[PBEsol] La5P4S (space group I4/mmm) (remark: without LO-TO splitting): highest phonon wavenumber at q = 0 (without LO–TO splitting) = 251 cm-1
[PBEsol] Cu2Li3Ni7 (space group Pmm2): electronic DOS in a window of about ±0.4 eV centered on the Fermi energy = 1.012 states/eV per atom, spin polarization ratio near the Fermi energy = -32.10 %, maximum local spin moment = 0.434 μB, enthalpy of mixing ΔH_mix from the Pmm2 end members Ni7Cu5 and Ni7Li5 = -22.26 meV/atom
[PBEsol] ordered CsMg0.5Cd0.5Sb (space group P-4m2): incompressibility = 19 GPa
[vdW-DF-cx] H6PNO4 (space group I-42d), Ge substituting for P, 1 in 4 (remark: doubtful: the cell's symmetry or starting geometry may have kept it from a lower structure): maximum local spin moment = 0.235 μB
[HSE06] Sn3Ag8 (space group C2/m): electronic DOS in a window of about ±0.4 eV centered on the Fermi energy = 0.262 states/eV per atom
[r2SCAN] Zn2Au5Mn (space group Pbam), neutral Vac_{Au} center (site 1 of 3), 32 atoms per supercell, pure elements as reference: defect formation enthalpy ΔH_f = 0.54 eV
[PBEsol] Ga2PdRhLa(100) (space group P4/nmm), slab thickness = 6.5 Å: E_vac − E_F = 3.87 eV
[optB86b-vdW] Ca2Cu2PAs (space group P-6m2): electronic DOS in a window of about ±0.2 eV centered on the Fermi energy = 0.151 states/eV per atom
[r2SCAN] BeAs2 (space group C2/c), Pb substituting for As (site 2 of 5), 1 in 16: cell parameter a = 10.72 Å, unit-cell parameter b = 10.81 Å, length of lattice vector c = 8.495 Å, ⟨d⟩ from the doped site to its 4 NNs = 2.599 Å, atomic volume change ΔΩ/Ω_0 = 2.845 %
[r²SCAN+D3(BJ)-ATM] ZrSe2 (space group R-3m), atomically thin sheet, 4 monolayers: calculated band-gap energy = 0.65 eV; vs experimental value: ZrSe2 (P-3m1): band gap = 1.1 eV (film, doped, 1 layer, 300 K, ARPES)
[HSE12] NbTi2CN2 (space group I4/mmm): electronic DOS in a window of about ±0.2 eV centered on the Fermi energy = 0.255 states/eV per atom
[HSEsol] AsSeCl, neutral As_{Se} center in a sheet, 36-atom host supercell (remark: doubtful): conduction band minimum below the vacuum level = 5.72 eV
[r²SCAN+D3(BJ)] Zr2Pt2SSe7 (space group P3m1), Bi substituting for Se (site 3 of 7), 1 in 21: cell parameter a = 3.724 Å, ⟨d⟩ from the doped site to its 3 NNs = 2.988 Å, atomic volume change ΔΩ/Ω_0 = 0.263 %
[vdW-DF-C09] ReMoS3Te (space group Pm): electronic DOS in a window of about ±0.4 eV centered on the Fermi energy = 0.432 states/eV per atom
[HSE06] CdCs2AsH(010) (space group P2_1/m), slab thickness = 4.5 Å: calculated band-gap energy = 1.79 eV
[r2SCAN] TlKCl2 (space group R-3m), neutral H_{i} center, 28-atom host supercell (remark: doubtful): maximum local spin moment = 0.731 μB
[r2SCAN] Zr2Si(100) (space group I4/mmm), slab thickness = 7.7 Å: surface formation energy = 1.94 J/m2
[PBEsol] Ni4ScMg3(110) (space group P4/mmm), slab thickness = 8.7 Å: electronic DOS in a window of about ±0.2 eV centered on the Fermi energy = 0.498 states/eV per atom
[HSE06] TiPtCoCu (space group P21/m): formation energy per atom = -0.30 eV/atom
[r2SCAN] ZnAgNiLa2(001) (space group P2_1/m), slab thickness = 6.9 Å: mean nearest-neighbour (NN) spacing = 2.631 Å, film thickness measured between the outermost atomic centers = 4.752 Å, shortest interatomic distance d_min = 2.436 Å
[HSEsol] ordered HfPtSe2.5Te1.5 (space group Pm), neutral F_{i} center, 24-atom host supercell: electronic DOS in a window of about ±0.4 eV centered on the Fermi energy = 0.147 states/eV per atom
[PBEsol] Pt6Y2Si (space group R-3m): atomic volume = 17.2 Å³/atom
[r2SCAN] MnScS2 (space group P4/mmm): magnetization M = 1.10 μ_B/atom
[PBEsol] Zr2HfSiC4(11-20) (space group P3m1), slab thickness = 3.4 Å: surface formation energy = 1.30 J/m2